With DFT (r2SCAN), we obtain for monoclinic Ac5Ir2O12 (C2/m, #12) a ΔHf of -2.77 eV per atom.
With Ziman's formula (on r2SCAN's electron-phonon coupling, with PBEsol's spin-orbit correction), we obtain for PbSc4Te3 (I4/mmm) a relative increase in electron-phonon resistivity with temperature at 300 K in r²SCAN (spin-orbit correction included, if any) of 0.356 % per K.
Calculations on tetragonal Sr2Sc2Sn2O (I4/mmm, #139) with hybrid DFT (HSE06) yield a calculated energy gap of 0.00 eV.
Calculations on orthorhombic CsYZnTe3 (Cmcm, #63) with DFT (r2SCAN) yield a κph,a (300 K, r2SCAN BTE) of 1.54 W m⁻¹ K⁻¹, a lattice thermal cond. κ_latt ∥ b (T = 300 K, r2SCAN, Boltzmann eq.) of 0.40 W m⁻¹ K⁻¹, a lattice thermal conductivity along [001] at 300 K obtained by solving the BTE with r2SCAN force constants of 0.95 W m⁻¹ K⁻¹, a phonon mean free path at 50% cumulative lattice thermal conductivity at 300 K (BTE, r2SCAN) of 9.1 nm, a direction-averaged phonon thermal conductivity of the isotopically pure crystal at 300 K from the Boltzmann transport equation with r2SCAN of 0.97 W m⁻¹ K⁻¹ and a four-phonon contribution to the total scattering rate of heat-carrying phonons at 300 K (BTE, r2SCAN) of 14.6 %.
With ensemble Monte Carlo (on r2SCAN's valleys corrected by HSE06), we obtain for Cd2GeS4 (I-42m) an electron drift velocity reduction from E_peak to 2E_peak of 33 %, an electron vd,max of 1.51 10⁷ cm/s, a field E at which electron vd reaches 90% of v_max of 71 kV/cm, a Monte Carlo electron mobility along the field of 230 cm2/V·s, a field E_peak of maximum electron drift velocity of 93 kV/cm and an ensemble-averaged electron energy at a field strength of 20 kV/cm of 0.045 eV.
With r2SCAN+rVV10, we obtain for cubic Ca3ZnO (Pm-3m, #221) a ΔHf of -1.35 eV per atom.
With r2SCAN+rVV10, we obtain for Ti8Al4CN3 (P-3m1) a density of 4.29 g cm⁻³, a decomposition energy ΔEd (compound minus competing phases) of 3 meV per atom, an E_coh per atom of 5.97 eV per atom and a N(EF) of 0.45 per eV per atom.
With r2SCAN, at 300 K with vibrations, we obtain for Ti6Ni7Al16 (Fm-3m) a mean atomic volume at T = 300 K (r²SCAN, lattice vibrations included) of 14.09 Å³/atom.
With r2SCAN+rVV10, we obtain for cubic Ga4BiAs3 (P-43m, #215) (remark: only rough, in a semimetal) an ωp,mid/ωp,max (principal values) of 1.
With r2SCANh, we obtain for rhombohedral KTbO2 (R-3m, #166) a volume per atom of 16.2 Å³/atom.
In experiments on TlAlSiO4 (P21/c), the volume is 15.04 Å³/atom (diffraction). With DFT (r2SCAN), we obtain for monoclinic TlAlSiO4 (P21/c, #14) a volume per atom of 15.1 Å³/atom.
When HgIn2S4 (Fd-3m) is measured, the volume is 22.57 Å³/atom (diffraction). Calculations on HgIn2S4 (Fd-3m) with DFT (r2SCAN) yield a volume per atom of 23.4 Å³/atom.
With r2SCAN+rVV10, we obtain for tetragonal Sr2TaNb4O9 (P4/mmm, #123) a volume per atom of 12.9 Å³/atom.
With r2SCAN+rVV10, we obtain for hexagonal Tc2N (P63/mmc, #194) a hyperbolic window width ΔE of 0.00 eV, a chroma of 3, a CIE 1976 lightness (L*) of 79, a CIELAB red–green component of 0.00, a yellowness (b*) of -3 and a minimum ħω_p over polarizations of 5.40 eV.
Calculations on monoclinic Li2NiO3 (C2/m, #12) with r2SCAN+U yield a density of 4.24 g cm⁻³ and a decomposition energy ΔEd (compound minus competing phases) of -43 meV per atom.
With Boltzmann equation in r2SCAN+rVV10, with Hg's mass set to 24.3, we obtain for tetragonal Mg3HgTe4 (I-42m, #121) (temperature: 300, mass of: Hg, mass: 24.3) a relative coherence contribution to the lattice thermal conductivity at 300 K (BTE, r2SCAN, one element's mass changed) of 2.35 %, a four-phonon contribution to the total scattering rate of heat-carrying phonons at 300 K with one element's mass modified (BTE, r2SCAN) of 27.3 %, a phonon MFP at 50% κL accumulation at 300 K from the r2SCAN BTE with the atomic mass of one element modified of 134.8 nm, a BTE-calculated LTC along the a axis at 300 K using r2SCAN with one element assigned a different mass of 5.32 W m⁻¹ K⁻¹, a r2SCAN lattice thermal conductivity κ_lat in the b direction at 300 K from the Boltzmann transport equation with one element's mass altered of 5.32 W m⁻¹ K⁻¹ and a lattice thermal conductivity along the c axis at 300 K (BTE, r2SCAN, one element's mass modified) of 5.41 W m⁻¹ K⁻¹.
Calculations on monoclinic TlV3O8 (P21/m, #11) with DFT (r2SCAN) yield a net magnetic moment μ of 0.00 Bohr magnetons per atom.
With hybrid DFT (HSE06), we obtain for Mg4ZnSe5 (R3m) a maximum directional lattice thermal conductivity κ_lat at T = 300 K (BTE with HSE06 force constants) of 15.14 W m⁻¹ K⁻¹.
Calculations on orthorhombic Sr3In2Ge (Cmcm, #63) with r2SCAN+rVV10 yield a calculated energy gap of 0.00 eV.
Calculations on the (100) surface of Ca4Hg3Bi (I4/mmm) with DFT (r2SCAN) yield a surface energy per unit area of 0.65 J m⁻².
Calculations on Mg2TeSe (R3m) with hybrid DFT (HSE06) yield a calculated smallest valence-to-conduction band separation at the same k-point of 2.61 eV.
Calculations on monoclinic Cs2Cr3Te6 (C2/m, #12) with DFT (r2SCAN) yield a density of 5.23 g cm⁻³, a decomposition energy ΔEd (compound minus competing phases) of 8 meV per atom, an E_coh per atom of 3.03 eV per atom and a N(EF) of 0.20 per eV per atom.
With r2SCAN+rVV10, we obtain for the (100) surface of Mg3CdS4 (P-43m) a surface energy per unit area of 1.01 J m⁻².
With r2SCAN+rVV10, we obtain for monoclinic As2Se2S (C2/m, #12) a largest eigenvalue of κ_lat (r2SCAN, phonon BTE, T = 300 K) of 2.76 W m⁻¹ K⁻¹.
Calculations on orthorhombic Zr3Cu4Ga4 (Immm, #71) with r2SCAN with the coupling to phonons yield a r2SCAN electronic specific heat coefficient γ, including any spin-orbit correction of 9.93 mJ/(mol K²).
Calculations on monoclinic PdPtSi2 (P21/m, #11) with DFT (r2SCAN) yield an intrinsic resistivity at 300 K of 18.3 uOhm cm.
With DFT (r2SCAN), we obtain for monoclinic calcium gallium sulfide (CaGa2S4) (P21/c, #14) a phonon mean free path at 50% cumulative lattice thermal conductivity at 300 K (BTE, r2SCAN) of 27.9 nm and a four-phonon contribution to the total scattering rate of heat-carrying phonons at 300 K (BTE, r2SCAN) of 7.3 %.
With DFT (r2SCAN), we obtain for rhombohedral Sc4BSe3 (R-3m, #166) a shear elastic modulus of 47 GPa and a tensile modulus of 117 GPa.
With Boltzmann equation in r2SCAN+rVV10, we obtain for monoclinic Cu2ScTe3 (C2/m, #12) (remark: without scattering by electrons; metallic, and in good metals electrons carry most of the heat; the lattice part leaves out scattering by electrons, so may be too high) a ratio of maximum to minimum directional lattice thermal conductivity at 300 K from the Boltzmann transport equation with the r2SCAN functional of 2.10, a lattice thermal conductivity along the least conductive direction at 300 K (BTE, r2SCAN) of 1.60 W m⁻¹ K⁻¹ and an isotropically averaged lattice contribution to the thermal conductivity at 300 K (vdW-corrected r2SCAN) of 2.6 W m⁻¹ K⁻¹.
With DFT (r2SCAN), we obtain for hexagonal Hf6PtSb2 (P-62m, #189) a volume per atom of 21.2 Å³/atom.
With strained cells' stresses (r2SCAN+rVV10), we obtain for orthorhombic BaSrZnP2 (Cmc21, #36) a longitudinal modulus used as AMSET input of 87 GPa.
With AMSET without the carriers' screening of phonons (r2SCAN's bands fitted to HSE06's, with spin-orbit coupling), we obtain for orthorhombic MgHgSe2 (Pmn21, #31) a relative contribution of polar optical phonons to electron scattering in the pure crystal at 600 K of 98 %, a ratio of the maximum n-type power factor along the best axis to the worst-axis power factor at the same carrier concentration (AMSET, 600 K) of 1.3, an n-type PF_max at 600 K (AMSET, best axis) of 3.0 μW/(cm K²), an n-type electrical conductivity from AMSET at a carrier density of 10¹⁹ cm⁻³ and T = 600 K of 102 S/cm and an electron drift mobility μ computed using AMSET at a carrier density of 10¹⁹ cm⁻³ and 600 K of 64 cm2/V·s.